Computed values

Q: What does r2SCAN+D3(BJ) give for S3SeW2 (Cm) ((100)-plane biaxial strain: +2.4%, cell clamped out of plane)?
A: The hole conductivity effective mass (directional harmonic mean) is 0.634 m₀, the total energy per atom referenced to zero strain is 18.61 meV/atom and the mean biaxial stress (tension positive) is 6.483 GPa.

Q: What does r2SCAN give for Cu2HgSiSSe3 (Cm)?
A: The hole conductivity effective mass (directional harmonic mean) is 0.265 m₀ and the median photon energy of the optical transitions is 3.868 eV.

Q: What does PBEsol give for As3N5 (C2/c) (10 GPa)?
A: The hole conductivity effective mass (directional harmonic mean) is 0.738 m₀.

Task: estimate the HSE06 result for MgVO3 (Cmcm) (+2.4% biaxial strain in the (100) plane).
Answer: hole conductivity effective mass (directional harmonic mean) 4.988 m₀, maximum atom-resolved spin moment 1.032 μ_B, total energy per atom referenced to zero strain 13.29 meV/atom and mean biaxial stress (tension positive) 6.379 GPa

Q: What does TASK give for β-acetonitrile (MeCN) (Cmc21) (remark: doubtful)?
A: The hole conductivity effective mass (directional harmonic mean) is 2.238 m₀.

Q: What does r2SCAN give for BaO3Sr3 (Imm2) (under biaxial strain of -1% in the (001) plane)?
A: The hole conductivity effective mass (directional harmonic mean) is 0.591 m₀, the total energy per atom referenced to zero strain is 0.649 meV/atom and the mean biaxial stress (tension positive) is -0.338 GPa.

Q: What does PBEsol give for Hf3O10Sr4 (I4/mmm) (under biaxial strain of -1% in the (110) plane)?
A: The hole conductivity effective mass (directional harmonic mean) is 1.333 m₀, the total energy per atom referenced to zero strain is 2.799 meV/atom and the mean biaxial stress (tension positive) is -2.983 GPa.

Q: What does r2SCAN+D3(BJ) give for C9H14F6N2O4 (P21) (remark: doubtful)?
A: The hole conductivity effective mass (directional harmonic mean) is 8.837 m₀.

Q: What does PBEsol give for Hg2SiTe4 (P1)?
A: The hole conductivity effective mass (directional harmonic mean) is 0.582 m₀ and the relative energy vs. I-4 ordering is 60.98 meV/atom.

Task: estimate the PBEsol result for Ba2Mg3O2Sb2 (I4/mmm).
Answer: hole conductivity effective mass (directional harmonic mean) 0.335 m₀

Task: estimate the BEEF-vdW result for Li2Ba2AsBi (Ama2).
Answer: hole conductivity effective mass (directional harmonic mean) 0.235 m₀

Task: estimate the WC result for B2Ba2MgO6 (R-3m).
Answer: hole conductivity effective mass (directional harmonic mean) 1.206 m₀

Q: What does LDA give for C10H8 (P21/c) (at 1 GPa)?
A: The hole conductivity effective mass (directional harmonic mean) is 2.312 m₀.

Q: What does LAK give for Sr3MgFe2O9 (P-3m1) (-3% biaxial strain in the (0001) plane)?
A: The hole conductivity effective mass (directional harmonic mean) is 1.232 m₀ and the maximum atom-resolved spin moment is 2.566 μ_B.

Task: estimate the LDA result for C4H20B4Cl2P2O6 (P-1) (remark: doubtful).
Answer: hole conductivity effective mass (directional harmonic mean) 3.621 m₀

Task: estimate the MS0 result for strontium hafnium sulfide (I4/mcm).
Answer: hole conductivity effective mass (directional harmonic mean) 0.356 m₀

Q: What does LDA give for Ag2ClI (P3m1)?
A: The hole conductivity effective mass (directional harmonic mean) is 0.472 m₀.

Task: estimate the LDA result for MgPb4S5 (R-3m) (remark: doubtful: the gap is so narrow that the bands may be inverted).
Answer: hole conductivity effective mass (directional harmonic mean) 0.167 m₀

Task: estimate the PBEsol result for Cd6S2Se3Te (Pm).
Answer: hole conductivity effective mass (directional harmonic mean) 0.164 m₀

Q: What does MS0 give for S8TiW2 (P-3m1)?
A: The hole conductivity effective mass (directional harmonic mean) is 0.757 m₀.

Task: estimate the SCAN+rVV10 result for AlAsGa4P4 (Imm2) (sheared by +4.5% between the [100] and [010] axes).
Answer: hole conductivity effective mass (directional harmonic mean) 0.228 m₀

Q: What does PBEsol give for Ca5P8 (C2/m)?
A: The hole conductivity effective mass (directional harmonic mean) is 0.551 m₀.

Task: estimate the r2SCAN result for a sheet of Hf4Se10Zr.
Answer: hole conductivity effective mass (directional harmonic mean) 0.199 m₀

Task: estimate the r2SCAN+rVV10 result for C6H10INO2 (P-1) (2 GPa) (remark: doubtful).
Answer: hole conductivity effective mass (directional harmonic mean) 2.779 m₀

Task: estimate the PBEsol result for AsB6P5 (Cm).
Answer: hole conductivity effective mass (directional harmonic mean) 0.277 m₀

Q: What does LDA give for Pb4SeSnTe4 (I4/mmm)?
A: The hole conductivity effective mass (directional harmonic mean) is 0.103 m₀.

Task: estimate the rVV10 result for C26H34N4 (P-1) (2 GPa).
Answer: hole conductivity effective mass (directional harmonic mean) 1.332 m₀

Task: estimate the PBEsol result for Mg4O8SiSn (P3m1).
Answer: hole conductivity effective mass (directional harmonic mean) 3.389 m₀

Task: estimate the r2SCAN result for LaMgO4Sc (Aem2) (keeping the MgLaLuO4 lattice) (remark: doubtful).
Answer: hole conductivity effective mass (directional harmonic mean) 2.427 m₀

Task: estimate the r2SCAN+D3(BJ) result for C2H6Se6 (P21/c) (-1.5% [010] uniaxial strain, lateral dimensions fixed).
Answer: hole conductivity effective mass (directional harmonic mean) 1.758 m₀, total energy per atom referenced to zero strain 0.172 meV/atom and uniaxial normal stress (compression negative) -0.196 GPa

Task: estimate the r2SCAN+D3(BJ) result for MoSSe3W (Pm) (+1.6% [010] uniaxial strain, lateral dimensions fixed).
Answer: hole conductivity effective mass (directional harmonic mean) 0.819 m₀, total energy per atom referenced to zero strain 2.964 meV/atom and uniaxial normal stress (compression negative) 3.091 GPa

Task: estimate the PBEsol result for 2H delafossite cuprous aluminate (under biaxial strain of +0.5% in the (10-10) plane) (remark: doubtful).
Answer: hole conductivity effective mass (directional harmonic mean) 8.579 m₀
Measurements on unstrained CuAlO2 (delafossite 3R, R-3m) find a hole mass of 0.9 m_e (single crystal, in the basal plane, 300 K, ARPES).